First-principles data

Calculations on AlScIn2N4 (P2/m, monoclinic) with r2SCAN meta-GGA yield an electron band mass of 0.18 m₀.
Calculations on IrCu2Al (P2/m, monoclinic) with PET-OMAD-S (machine-learned potential) yield a formation energy per atom of -0.33 eV atom⁻¹.
With CHGNet 0.3.0+D3(BJ) (machine-learned potential), we obtain for delta-GaSe (P63mc) (+1% uniaxial strain along [11-20]) a total energy per atom referenced to zero strain of 0.179 meV/atom and a stress along the uniaxial loading direction (positive for tension) of 0.391 GPa.
With r2SCAN meta-GGA, we obtain for LuIr2Al3 (P6/mmm, hexagonal) a phonon-limited basal-plane resistivity at room temperature of 33.35 micro-ohm cm, a phonon-limited resistivity along the c axis at room temperature of 9.788 micro-ohm cm, an electron-phonon coupling constant λ of 0.571 and a 300 K electron mean free path of 7.720 nm.
Calculations on Au4H4SeS3 (Cm, monoclinic) (-2.4% equibiaxial strain in (100), other strain components zero) with rVV10 yield a total energy per atom referenced to zero strain of 4.170 meV/atom and a mean in-plane stress σ_∥ (positive = tensile) of -1.549 GPa.
With r2SCAN meta-GGA, we obtain for WC-type ZrSe (P-6m2) a density of states within about 0.2 eV of the Fermi energy of 0.091 states/eV per atom.
With DFT-LDA, we obtain for Ge2SSe3 (C2) (remark: without LO-TO splitting) a highest Γ-point phonon frequency of 366 1/cm.
With HSE06 hybrid DFT, we obtain for Cs2SnHgBr6 (R-3, rhombohedral) a lattice parameter a of 8.115 Å, a length of lattice vector c of 19.71 Å, a density ρ of 4.718 g/cc, a mean NN distance of 3.031 Å, a shortest Cs nearest-neighbour distance of 3.811 Å and a longest Cs–X distance (X = first-shell neighbor) of 4.305 Å.
Calculations on KNaZr2O6 (Cm, monoclinic) with GGA-PBEsol yield an electron band mass of 1.13 m₀.
Calculations on In5Al3N8 (Cm, monoclinic) with HSE06 hybrid DFT yield a formation energy per atom of -0.44 eV atom⁻¹.
Calculations on Cs2AgCl (Cmcm, orthorhombic) with r2SCAN meta-GGA (remark: without LO-TO splitting) yield a highest Γ-point phonon frequency of 127 1/cm.
With TPSS, we obtain for MgPt2In (I4/mmm, tetragonal) a density of states within about 0.2 eV of the Fermi energy of 0.246 states/eV per atom and an average Fermi velocity of 10.15 10⁵ m/s.
With HSE06 hybrid DFT, we obtain for Hf4N (Pm-3m, cubic) (-2.25% strain along [001], no Poisson relaxation) a lowest zone-center optical phonon frequency (negative if imaginary) of 87.95 1/cm.
With DFT-LDA, we obtain for TaMoAs2 (Imm2) a cell volume per atom of 16.2 Å³ per atom.
With r2SCAN meta-GGA, we obtain for NiAu2CuSn2 (Immm) (at 16 GPa) (remark: without LO-TO splitting) a highest Γ-point phonon frequency of 233 1/cm.
Calculations on Be2Cd2SeTe3 (Fmm2, orthorhombic) with GW (G0W0 from HSE06) yield a calculated minimum direct energy gap of 2.541 eV.
With r2SCAN meta-GGA, we obtain for strontium peroxide (Immm, orthorhombic) (same cell size and shape as CaO2) (remark: without LO-TO splitting) a highest Γ-point phonon frequency of 964 1/cm. As measured, unstrained SrO2 (I4/mmm) has a highest zone-centre phonon of 865 cm⁻¹ (powder, Raman).
Calculations on Pd5In (P4/mmm, tetragonal) with PET-OMAD-S (machine-learned potential) (remark: doubtful: the cell is unstable against strain in DFT) yield a C11 of 151.8 GPa, a C12 of 194.8 GPa, a C13 of 153.0 GPa, a C33 of 227.9 GPa and a C44 of 75.59 GPa.
With r2SCAN meta-GGA, we obtain for NaNiTiS4 (Cm, monoclinic) (under an applied pressure of 2.5 GPa) (remark: without LO-TO splitting) a highest Γ-point phonon frequency of 412 1/cm.
Calculations on CsKH2S2 (Pm, monoclinic) with GGA-PBEsol yield an ε_s of 9.4.
With HSE06 hybrid DFT, we obtain for V3Te4 (P63/m, hexagonal) a calculated E_gap of 0.00 eV.
Calculations on MnSTe (F-43m, cubic) with PET-OMat-S (machine-learned potential) yield a polycrystalline P-wave velocity of 3.932 km s⁻¹, an isotropic aggregate V_S of 2.252 km s⁻¹ and an elastic-constant Debye temperature T_D of 277.4 K.
With PET-OMat-S (machine-learned potential), we obtain for LiAlH2 (Cmcm, orthorhombic) (remark: doubtful: it relaxed to a cell whose proportions differ from the given one's by over 8%) a formation energy per atom of -0.09 eV atom⁻¹.
With GGA-PBEsol, we obtain for KTlO2 (P-3m1, trigonal) an electron band mass of 0.30 m₀.